| Formula | Symmetry | System | Theory | Remark | Result | expt. |
|---|---|---|---|---|---|---|
| α-iron | - | (111) biaxial strain, ε = +3% | WC | - | magnetic moment 2.14 Bohr magnetons per atom | unstrained Fe (Im-3m): saturation moment per atom = 2.219 μB (0 K) |
| wurtzite-derived magnesium germanium nitride | - | (001) biaxial strain, ε = -3% | HSE06@PBE | - | theoretical minimum vertical band gap 4.525 eV | MgGeN2 (Pna21): band gap = 4.28 eV (film, optical transmittance) |
| GeO₄Si | P6₃ | 6 GPa | r2SCAN | - | hole effective mass (harmonic mean over directions) 1.937 m0 | - |
| Al₂CoRu | P4/mmm | - | PBEsol | - | a 2.910 Å; c 5.803 Å; volumetric mass density 7.230 g/cm3; average nearest-neighbour interatomic distance 2.504 Å | - |
| O₈Ti₃Zr | Cm | (100) biaxial strain, ε = -1% | GFN1-xTB (tight binding) | - | theoretical minimum vertical band gap 2.127 eV | - |
| BiCs₂F₆Hg | Fm-3m | - | PBEsol | - | average volume per atom 21.9 Å^3/atom | - |
| nichromite (nickel chromite) | - | -2.25% [001] uniaxial strain, lateral dimensions fixed | PBEsol | - | average nearest-neighbour interatomic distance 1.932 Å; minimum first-shell distance around Cr 1.948 Å; longest Cr–neighbour distance in the first coordination sphere 1.954 Å | - |
| BiLi₂NbO₆ | R3 | ordering with R3 symmetry, 50% of pairs unlike | PBEsol | - | volumetric mass density 5.769 g/cm3; average nearest-neighbour interatomic distance 1.965 Å; a 5.322 Å; c 28.99 Å | - |
| Hf2Zr2S3Se5 | P3m1 | - | PW91 | doubtful: the gap is so narrow that the bands may be crossed or inverted | theoretical bandgap energy 0.13 eV | - |
| C₂CrTi | R-3m | (0001) biaxial strain, ε = -1.6% | PET-MAD-S 1.6 (machine-learned potential) | - | average volume per atom 9.0 Å^3/atom | - |
| wurtzite silicon carbide | - | - | EDIP (force field) | - | average volume per atom 10.4 Å^3/atom | volume = 10.34 Å³/atom (diffraction) |
| MoTe₄W | P-6m2 | - | PBE | - | electron effective mass m* 0.82 m0 | - |
| As₂AuCuMn₂ | P-4m2 | - | PBEsol | - | density of states within about 0.2 eV of the Fermi energy 0.482 states/eV per atom; spin polarisation in the vicinity of the Fermi level -5.76 %; largest on-site spin moment 3.305 μ_B | - |
| 1T-zirconium diselenide | - | in the unit cell of SnSe₂ | optB88-vdW | - | isotropic shear modulus μ (Hill approximation) 23.30 GPa; Young's modulus (Voigt–Reuss–Hill average) 56.18 GPa; elastic stiffness constant C11 95.83 GPa; elastic stiffness constant C12 16.83 GPa; elastic stiffness constant C13 11.62 GPa | - |
| Sr2AgO6I | Fm-3m | - | MACE-MPA-0 (machine-learned potential) | - | formation energy per atom -1.58 eV atom⁻¹ | - |
| HfNW | P31m | (11-20) biaxial strain, ε = +2.4% | r2SCAN | - | ε_zz (z normal to the (11-20) plane) -1.752 % | - |
| zincblende indium phosphide | F-43m | - | PBEsol | - | theoretical bandgap energy 0.57 eV | band gap = 1.29 eV (zinc-blende) |
| Pt₃SbSnZn₃ | Pmm2 | - | SevenNet-l3i5 (machine-learned potential) | - | formation energy per atom -0.28 eV atom⁻¹ | - |
| AlCr₂O₆V | R3 | (0001) biaxial strain, ε = -1% | PBE | not the ground state | average volume per atom 9.6 Å^3/atom | - |
| AuBiTe2 | R3m | - | PBEsol | - | average volume per atom 28.0 Å^3/atom | - |
| ZrMoS4 | P-6m2 | - | PBE+D3(BJ) | - | average volume per atom 19.3 Å^3/atom | - |
| gallium antimonide | Cmcm | 2 GPa | r2SCAN | - | density of states within about 0.2 eV of the Fermi energy 0.368 states/eV per atom; average electron speed at the Fermi level 9.586 10⁵ m/s; enthalpy relative to the R-3m phase -278.5 meV per atom | - |
| FeCoNi2 | Pmm2 | - | PBEsol | - | density of states within about 0.4 eV of the Fermi energy 0.841 states/eV per atom; spin polarisation in the vicinity of the Fermi level -47.28 %; largest on-site spin moment 2.739 μ_B | - |
| Co₂Fe₂Pd | I4mm | (100) biaxial strain, ε = +0.75% | PET-OMat-S (machine-learned potential) | - | strain energy per atom 0.839 meV per atom; half-trace of the in-plane stress tensor (compression negative) 1.482 GPa | - |
| AlGaN₂ | P3m1 | (11-20) biaxial strain, ε = -2.4% | PBE | - | lowest zone-center optical phonon frequency (negative if imaginary) 113.9 cm-1; mean high-frequency relative permittivity 5.103; mean long-wavelength refractive index 2.259 | Al0.5Ga0.5N (alloy, P63mc): electronic permittivity = 4.4 (film, in the basal plane, infrared ellipsometry) |
| ZrAg2 | I4/mmm | - | PET-OMAD-S (machine-learned potential) | without LO-TO splitting | top zone-centre optical mode 197 cm-1 | - |
| Sn4Se5S3 | Cm | +1% uniaxial strain along [100] | PBE | - | average volume per atom 26.9 Å^3/atom | - |
| A-lanthana | - | (0001) biaxial strain, ε = +1.5% | HSE06@PBE | - | theoretical minimum vertical band gap 5.828 eV | La2O3 (C-form, Ia-3): optical gap = 5.6 eV (film, onset of strong absorption, UV absorption edge) |
| GeRb₂Se₃ | C2/m | (001) biaxial strain, ε = +3% | PBE | - | theoretical bandgap energy 1.56 eV | - |
| Cu₃Ni₅ | I4/mmm | - | LDA | doubtful: it includes the strain energy of another functional's geometry | formation energy per atom 0.09 eV atom⁻¹ | - |
| Pd2NiPtGe4 | Pm | - | PBEsol | - | a 5.609 Å; lattice constant b 3.585 Å; c 6.075 Å; volumetric mass density 10.29 g/cm3; average nearest-neighbour interatomic distance 2.437 Å; β (conventional cell) 90.06 degrees | - |
| AlN | F-43m | +2% uniaxial strain along [001] | CHGNet 0.3.0+D3(BJ) (machine-learned potential) | - | average volume per atom 10.5 Å^3/atom | unstrained AlN (P63mc): volume = 10.43 Å³/atom (diffraction) |